Calculated properties

| crystal | symmetry | case | functional | result | experiment |
|---|---|---|---|---|---|
| NpCoGe₂ (neptunium cobalt germanide) | Cmcm, #63 | - | r²SCAN | density 10.29 g/cm³; formation energy with respect to competing phases -24 meV/atom; E_coh 4.71 eV atom⁻¹; D(E_F) 0.57 per eV per atom | - |
| NaRuGe (sodium ruthenium germanide) | I4̄2m, #121 | - | r²SCAN | average volume per atom 18.8 Å^3/atom | - |
| GeV₅O₁₂ | Cmmm, #65 | - | r²SCAN | maximum local magnetic moment 0.84 Bohr magnetons; magnetization 0.00 T; energy gain of the FM state over the most stable alternative spin configuration -6 meV per magnetic atom | - |
| Mn-Ni-Al compound Mn₂NiAl | Pmma, #51 | - | GGA-PBE | maximum local magnetic moment 2.60 Bohr magnetons; magnetization 0.00 T; absolute value of the spin polarization at E_F 0.0 % | - |
| Li2AuBi | F-43m | - | GGA-PBE | E_f -0.45 eV atom⁻¹ | - |
| NaSbF₆ | R3̄, #148 | - | GGA-PBE | average volume per atom 18.3 Å^3/atom | NaSbF6 (Fm-3m): volume = 17.13 Å³/atom (diffraction) |
| Li-Gd-Ni-Sn compound Li₃Gd₂NiSn₂ | Pn3̄m, #224 | - | r²SCAN | density 7.02 g/cm³; formation energy with respect to competing phases 96 meV/atom; E_coh 3.49 eV atom⁻¹; D(E_F) 0.28 per eV per atom | - |
| YScN₂ (yttrium scandium nitride) | R3̄m, #166 | - | GGA-PBE | average volume per atom 13.1 Å^3/atom | - |
| SrNa₂P₄O₁₂ | P4/nbm, #125 | - | r²SCAN | computed direct band gap 6.29 eV | - |
| Sc-Cu-Pb compound ScCuPb | F4̄3m, #216 | - | r²SCAN | net spin moment 0.00 μB/atom | - |
| CeB₆ (cerium boride) | Pm3̄m, #221 | no spin | GGA-PBE | G-modulus 115 GPa; Young's modulus (Y) 283 GPa | - |
| CaSb₂O₄ | I4/mmm, #139 | - | r2SCAN+rVV10 | net spin moment 0.00 μB/atom | - |
| Li₅GaSe₄ (lithium gallium selenide) | I4̄2m, #121 | - | HSEsol | average volume per atom 19.8 Å^3/atom | - |
| Rb₂Ni₃Se₄ (rubidium nickel selenide) | Fmmm, #69 | - | HSE | computed direct band gap 2.07 eV | - |
| HfEr₂O₄Br₂ | Ccce, #68 | - | GGA-PBE | E_f -3.07 eV atom⁻¹ | - |
| RbIrTaO₆ (rubidium iridium tantalum oxide) | Imm2, #44 | - | r2SCAN+rVV10 | density 6.80 g/cm³; formation energy with respect to competing phases 25 meV/atom; E_coh 5.68 eV atom⁻¹ | - |
| IrPb | P63/mmc | - | GGA-PBE | net spin moment 0.00 μB/atom | - |
| BaSc₂S₄ (barium scandium sulfide) | R3̄m, #166 | - | GGA-PBE | density 3.23 g/cm³; formation energy with respect to competing phases 13 meV/atom; E_coh 5.21 eV atom⁻¹ | - |
| Rb4CO2(C2O4)2 | P2/m | - | r²SCAN | E_f -1.59 eV atom⁻¹ | - |
| Magnéli phase V₄O₇ | - | - | r2SCAN+U | average volume per atom 10.2 Å^3/atom | volume = 9.82 Å³/atom (diffraction) |
| TlPbCl₃ (thallium lead chloride) | Cmcm, #63 | - | an optimally tuned hybrid (PBE-based) | tuned SR EXX fraction 37.5 %; ⟨r²⟩ − ⟨r⟩² of the Wannier function used for tuning 1.54 Å² | - |
| CsRb2Bi | F-43m | - | r2SCAN+rVV10 | density 4.58 g/cm³; formation energy with respect to competing phases 52 meV/atom; E_coh 1.71 eV atom⁻¹ | - |
| CrO₂F₂ | Fdd2, #43 | compare: mixture | PBE against the same mixture | PBE decomposition energy E_d (compound minus competing-phase mixture) -158 meV/atom | - |
| Zn₂RuC₆N₆ | P3̄1m, #162 | - | r²SCAN | E_f 0.12 eV atom⁻¹ | - |